According to LDA, Ir<sub>6</sub>ZrHfB (space group F-43m, No. 216) has a calculated band gap of 0.00 eV.
According to TASK, Pd3Au3In2 (space group Pmmm) has a calculated band gap of 0.00 eV.
At the PBEsol+DMFT level, TiIrCoRu (space group F-43m) shows a calculated band gap of 0.00 eV.
At the r2SCAN+D3(BJ)-ATM level, sodium thioarsenate (space group I-43m, No. 217) shows a calculated band gap of 1.90 eV.
According to B3LYP, zinc-blende CdTe (space group F-43m) (+4.5% shear strain between [001] and [110]) has a calculated band gap of 1.65 eV. Experiment gives CdTe (F-43m) a band gap of 1.4 eV (p-type electrode).
According to r2SCAN, Al<sub>4</sub>CuIr<sub>5</sub> (space group P4/mmm, No. 123) (ε<sub>biax</sub> = -1% in the (001) plane) has a calculated band gap of 0.00 eV.
According to HSE06, ordered Sn<sub>0.4</sub>Ge<sub>0.6</sub>S<sub>0.2</sub>Se<sub>0.8</sub> (space group R3m, No. 160) has a calculated band gap of 0.51 eV.
At the HLE17 level, zirconium disulfide (space group R-3m, No. 166) shows a calculated band gap of 1.20 eV. In experiments on ZrS2 (phase not stated), the band gap is 1.68 eV (indirect).
At the HSE06 level, ZrCaN<sub>2</sub> (space group P4/nmm, No. 129) shows a calculated band gap of 2.56 eV.
According to revTPSS, InNiPtMg (space group F-43m, No. 216) (at 4 GPa) has a calculated band gap of 0.00 eV.
According to HSE06+D3(BJ), Nb<sub>2</sub>TiPtS<sub>8</sub> (space group P3m1, No. 156) (at 4.5 GPa) has a calculated band gap of 0.00 eV.
According to HISS, ordered PbSnSe<sub>0.5</sub>S<sub>1.5</sub> (space group Cmmm, No. 65) (uniaxial [001] strain of -0.5%) has a calculated band gap of 0.00 eV.
According to optB86b-vdW, In<sub>6</sub>Ag<sub>2</sub>AuPd (space group P2, No. 3) has a calculated band gap of 0.00 eV.
At the N12 level, IrY<sub>6</sub>O<sub>12</sub> (space group R-3, No. 148) shows a calculated band gap of 0.54 eV.
According to RS-DDH, germane (space group P2<sub>1</sub>2<sub>1</sub>2<sub>1</sub>, No. 19) has a calculated band gap of 8.75 eV.
At the HSE12 level, La3Cu2Cd4 (space group C2/m) (on the lattice of La3Cu2Zn4) shows a calculated band gap of 0.00 eV.
According to r2SCAN, In<sub>4</sub>CuSb<sub>4</sub>S (space group R3m, No. 160) (lattice fixed to that of CdIn<sub>4</sub>Sb<sub>4</sub>S) has a calculated band gap of 0.00 eV.
According to HSE06+D3(BJ), SnW<sub>2</sub>S<sub>6</sub> (space group P3m1, No. 156) (ε<sub>biax</sub> = -1% in the (0001) plane) has a calculated band gap of 0.42 eV.
According to HSE06, Ni<sub>7</sub>IrGe<sub>4</sub> (space group P-3m1, No. 164) has a calculated band gap of 0.00 eV.
At the B3PW91 level, GePtO4 (space group I41md) shows a calculated band gap of 3.01 eV.
At the WC level, Ti<sub>3</sub>C<sub>2</sub> (space group P-3m1, No. 164) shows a calculated band gap of 0.00 eV.
According to evGW0@r2SCAN, C<sub>7</sub>H<sub>3</sub>ClN<sub>2</sub>O<sub>2</sub> (space group P-1, No. 2) (at 1.5 GPa) has a calculated band gap of 5.86 eV.
At the PBEsol level, Au9Zn2Cu (space group Cmmm) shows a calculated band gap of 0.00 eV.
At the DD-r2SCANH level, phosphorus (space group R-3m, No. 166) (at 2 GPa) shows a calculated band gap of 2.72 eV. Measurements on P (orthorhombic black phosphorus (A17), Cmce) at ambient pressure find a band gap of 0.35 eV.